[r2SCAN+rVV10] La2YLuO6 (P3m1): calculated min. direct gap = 4.675 eV
[PBE] InCrO3 (Pna21), opposite spins on successive (010) layers: V/N = 10.8 Å³ per atom
[PBEsol] EuSrVO4 (I4mm), under uniaxial strain of +1% in the [100] direction: V/N = 12.7 Å³ per atom
[mBJ] ordered Sn0.5Si0.5O2 (P2), uniaxial [010] strain of +2%, laterally clamped: m_h* (harmonic average over directions) = 7.369 m0
[PBEsol] Au2CdSnTe4 (I-42m), at 1 GPa: V/N = 31.9 Å³ per atom
[LDA] Y2O2Se (I4/mmm): formation enthalpy = -3.39 eV/atom
[SevenNet-0 (machine-learned potential)] Ru2Nb3C2N3 (Amm2): V/N = 10.7 Å³ per atom
[PET-OMat-S (machine-learned potential)] IrNiSi (F-43m): V/N = 14.3 Å³ per atom
[PBEsol] GeSb2Te4 (R-3m), ε_biax = -1% in the (0001) plane: calculated electronic band gap = 0.00 eV
[SevenNet-l3i5 (machine-learned potential)] TaZrTi2N4 (C2/m): lowest zone-center optical phonon frequency (negative if imaginary) = 72.60 cm^-1
[PBEsol] RbLaAu4O8 (I-4), ε_biax = -2.4% in the (001) plane: calculated min. direct gap = 1.558 eV
[r2SCAN+D3(BJ)] ordered Cd0.5Mg0.5Cl2 (C2/m): bulk modulus B_0 = 23 GPa
[RPBE] La2AgZnSb4 (P-4m2), ε_biax = -1% in the (001) plane: V/N = 27.6 Å³ per atom
[SevenNet-l3i5+D3(BJ) (machine-learned potential)] Mg4Al6O12S (I-43m) (remark: without LO-TO splitting): maximum zone-center phonon frequency (no LO-TO splitting) = 818 cm^-1
[PBE] WVS3Se (P3m1) (remark: doubtful: it includes the strain energy of another functional's geometry): formation enthalpy = -0.80 eV/atom
[PBEsol] PbSiCSn (Cm), at p = 1.5 GPa: calculated electronic band gap = 0.00 eV
[rev-vdW-DF2] HgBr (I4/mmm), uniaxial [100] strain of +1.6%, laterally clamped (remark: doubtful): m_h* (harmonic average over directions) = 0.686 m0
[SCAN] 4H-SiC: calculated min. direct gap = 3.780 eV [measured: SiC (3C, F-43m): smallest direct gap = 5.8 eV (X5v-X1c critical point transition, assigned with band calculation, reflectivity)]
[PET-MAD-S 1.6 (machine-learned potential)] WMoN (I41md), under uniaxial strain of +1% in the [110] direction: strain energy = 1.258 meV/atom, uniaxial stress (tension positive) = 3.192 GPa
[r²SCAN] HfCo6Ge3Si3 (P-6m2): V/N = 12.2 Å³ per atom
[MACE-MPA-0 (machine-learned potential)] Al2O3 (Pnnm), at p = 8 GPa: V/N = 11.4 Å³ per atom [measured: Al2O3 (R-3c) at ambient pressure: volume = 8.53 Å³/atom (diffraction)]
[SevenNet-0 (machine-learned potential)] Au4In7Sb (R3m): lowest zone-center optical phonon frequency (negative if imaginary) = 13.49 cm^-1
[PBE] Mn2RhPd (P4/mmm) (remark: not the ground state): density of states N(E) averaged over approximately E_F ± 0.2 eV = 0.551 states/eV per atom, ⟨v_F⟩ = 3.724 10⁵ m/s, spin polarisation of the electronic states near the Fermi level = 43.50 %, largest on-site spin moment = 3.812 μ_B
[PBEsol] ordered Cd0.5Zn0.5Sc2O4 (F-43m), at the lattice parameters of CdZnIn4O8: calculated electronic band gap = 2.67 eV